the ordered AlP₀.₄As₀.₆(11-20) surface in R3m, No. 160 (slab thickness = 6.0 Å) was studied in DFT-PBE, where its calculated bandgap energy equals 0.36 eV.
The (100) surface of HfO2 in P42/nmc (14.1 Å film) was studied in DFT (LDA), where its calculated bandgap energy equals 3.71 eV. As measured, bulk HfO2 (phase not stated) has a band gap of 5.9 eV.
A sheet of WMoSSe3 in Pmn21 (2 layers) was studied in DFT (LDA), where its calculated bandgap energy equals 1.04 eV.
Ba₂S₃ (barium sulfide) in I4₁md, No. 109 was studied in GW (G0W0@PBEsol), where its calculated bandgap energy equals 2.97 eV.
Within DFT (LDA), the ordered Ga₀.₄Al₀.₆P₀.₆As₀.₄(100) surface in Imm2, No. 44 (slab thickness = 7.9 Å) is found to have a calculated bandgap energy of 1.27 eV.
the chalcostibite copper antimony disulfide(100) surface (slab thickness = 9.2 Å) was studied in hybrid DFT (HSE06), where its calculated bandgap energy equals 1.03 eV. Measurements on CuSbS2 (Pnma) find a band gap of 1.5 eV (direct, p-type).
Within hybrid DFT (HSE06), the LaOBiTe₂(110) surface in P4/nmm, No. 129 (slab thickness = 4.2 Å) (remark: doubtful: the cells may differ in a second way, such as a distortion that only some of them made, so their differences needn't come from the stated change) is found to have a calculated bandgap energy of 1.27 eV.
Within DFT (LDA), Co2NiRuSi8 in I4/mmm is found to have a calculated bandgap energy of 0.00 eV.
Within BLYP, Ga₂ScAlO₆ (gallium scandium aluminum oxide) in P1, No. 1 is found to have a calculated bandgap energy of 3.26 eV.
Within HSE03, B₂PN in Cm, No. 8 is found to have a calculated bandgap energy of 2.65 eV.
Within DFT-PBEsol, the 1H-CaAlSi(11-20) surface (slab thickness = 10.5 Å) is found to have a calculated bandgap energy of 0.00 eV. As measured, bulk CaAlSi (P-6m2) has a band gap of 0 eV (a metal, no gap).
Within RPBE, the (001) surface of ZnP2O6 in C2/c (9.5 Å film) is found to have a calculated bandgap energy of 2.63 eV.
The (100) surface of TiTaO4 in I-4m2 (7.9 Å film) was studied in DFT-PBEsol, where its calculated bandgap energy equals 0.00 eV.
Within LDA+SOC, MgSnSe2 in P4/mmm is found to have a calculated bandgap energy of 0.00 eV.
Within r²SCAN+D3(BJ), a 2D slab of GeAs2-type silicon diphosphide (1 layer thick) is found to have a calculated bandgap energy of 1.73 eV. As measured, bulk SiP2 (Pbam) has an optical gap of 1.89 eV (300 K, optical absorption).
Within r²SCAN+rVV10, the rock-salt scandium mononitride(110) surface (slab thickness = 16.0 Å) is found to have a calculated bandgap energy of 0.41 eV. Experiment gives bulk ScN (Fm-3m) a band gap of 0.9 eV.
the ordered PbS₀.₈Te₀.₂(110) surface in I4/m, No. 87 (slab thickness = 20.1 Å) was studied in HSE06@PBE, where its calculated bandgap energy equals 1.03 eV.
ordered Sn₀.₅Si₀.₅O₂ in C2, No. 5 was studied in DFT (r2SCAN), where its calculated bandgap energy equals 3.10 eV.
Within DFT (LDA), SnGe₂N₄ in Imma, No. 74 is found to have a calculated bandgap energy of 1.16 eV.
Within B3LYP, Rb₂CdICl₃ in Immm, No. 71 is found to have a calculated bandgap energy of 3.91 eV.
The (110) surface of zinc-blende AlP in F-43m (9.7 Å film) was studied in HSE06@PBE, where its calculated bandgap energy equals 1.74 eV. In experiments on bulk AlP (zincblende, F-43m), the band gap is 2.43 eV (300 K, indirect).
Within DFT-PBEsol, HfSnO₄ (hafnium tin oxide) in I4₁/amd, No. 141 is found to have a calculated bandgap energy of 2.43 eV.
Sc₂AlN₃ (scandium aluminum nitride) in Immm, No. 71 was studied in hybrid DFT (HSE06), where its calculated bandgap energy equals 1.61 eV.
Within DFT (r2SCAN), the orthorhombic palladium monosilicide(010) surface (slab thickness = 8.6 Å) is found to have a calculated bandgap energy of 0.00 eV. Measurements on bulk PdSi (B31, Pnma) find a band gap of 0 eV (a metal, no gap).